DFT results

Experiment gives CaO6V2 (C2/m) a bulk modulus of 49.1 GPa (powder, high-pressure synchrotron X-ray diffraction). r2SCAN meta-GGA gives CaO6V2 (space group P-31m, no. 162) a band-gap shift per unit pressure of 5.3 meV/GPa, a computed slope of Eg versus the natural logarithm of volume of -0.58 eV, a computed direct-gap volume deformation potential aV of -0.44 eV and a bulk modulus (K) of 111 GPa.

r2SCAN meta-GGA predicts that Ca2Ir3O8 (space group C2/m, no. 12) has a band-gap shift per unit pressure of -5.9 meV/GPa, a computed slope of Eg versus the natural logarithm of volume of 0.78 eV, a computed direct-gap volume deformation potential aV of 0.89 eV, a relative change in magnetic moment per unit volumetric strain, (dM/M)/(dV/V) of 0.50 and a bulk modulus (K) of 133 GPa.

r²SCAN+U predicts that Ba2Mn3(SeO3)6 (space group P21/c) has a band-gap shift per unit pressure of -50.7 meV/GPa, a computed slope of Eg versus the natural logarithm of volume of 2.17 eV, a computed direct-gap volume deformation potential aV of 2.11 eV, a relative change in magnetic moment per unit volumetric strain, (dM/M)/(dV/V) of 0.09 and a bulk modulus (K) of 42.7 GPa.

r²SCAN+U predicts that FeO13Te6 (space group P-1, no. 2) has a band-gap shift per unit pressure of -5.2 meV/GPa, a computed slope of Eg versus the natural logarithm of volume of 0.24 eV, a relative change in magnetic moment per unit volumetric strain, (dM/M)/(dV/V) of 0.01 and a bulk modulus (K) of 46.1 GPa.

r²SCAN+rVV10 predicts that solid ethanol (C2H6O) (space group Pc, no. 7) has a band-gap shift per unit pressure of 331 meV/GPa, a computed slope of Eg versus the natural logarithm of volume of -3.34 eV, a computed direct-gap volume deformation potential aV of -3.55 eV and a bulk modulus (K) of 10.1 GPa.

r2SCAN meta-GGA gives H6NaRuY (space group F-43m, no. 216) a band-gap shift per unit pressure of 19.8 meV/GPa, a computed slope of Eg versus the natural logarithm of volume of -1.41 eV, a computed direct-gap volume deformation potential aV of -1.51 eV and a bulk modulus (K) of 71.3 GPa.

r²SCAN+rVV10 gives C2H12Cl2N8O10Sr (space group P-1) a band-gap shift per unit pressure of 42.0 meV/GPa, a computed slope of Eg versus the natural logarithm of volume of -0.91 eV, a computed direct-gap volume deformation potential aV of -0.87 eV and a bulk modulus (K) of 21.6 GPa.

r2SCAN meta-GGA gives Tb3InS6 (space group Pnnm) (remark: 4f levels left out) a band-gap shift per unit pressure of -28.6 meV/GPa, a computed slope of Eg versus the natural logarithm of volume of 2.48 eV, a computed direct-gap volume deformation potential aV of 2.48 eV and a bulk modulus (K) of 86.6 GPa.

r²SCAN+U predicts that Al3CrO6 (space group Pc, no. 7) has a band-gap shift per unit pressure of 11.7 meV/GPa, a computed slope of Eg versus the natural logarithm of volume of -2.92 eV, a computed direct-gap volume deformation potential aV of -2.96 eV, a relative change in magnetic moment per unit volumetric strain, (dM/M)/(dV/V) of 0.14 and a bulk modulus (K) of 250 GPa.

r2SCAN meta-GGA gives CuSO4·3H2O (space group Cc, no. 9) a band-gap shift per unit pressure of -6.7 meV/GPa, a computed slope of Eg versus the natural logarithm of volume of 0.29 eV, a computed direct-gap volume deformation potential aV of 0.26 eV, a relative change in magnetic moment per unit volumetric strain, (dM/M)/(dV/V) of 0.02 and a bulk modulus (K) of 43.0 GPa.

r²SCAN+U predicts that Ba2CoF6 (space group P-1) has a band-gap shift per unit pressure of -12.7 meV/GPa, a computed slope of Eg versus the natural logarithm of volume of 0.89 eV, a computed direct-gap volume deformation potential aV of 0.90 eV, a relative change in magnetic moment per unit volumetric strain, (dM/M)/(dV/V) of 0.02 and a bulk modulus (K) of 70.0 GPa.

r2SCAN meta-GGA predicts that Na6IrO6 (space group R-3) has a band-gap shift per unit pressure of -7.3 meV/GPa, a computed slope of Eg versus the natural logarithm of volume of 0.33 eV, a computed direct-gap volume deformation potential aV of 0.27 eV, a relative change in magnetic moment per unit volumetric strain, (dM/M)/(dV/V) of 0.05 and a bulk modulus (K) of 44.6 GPa.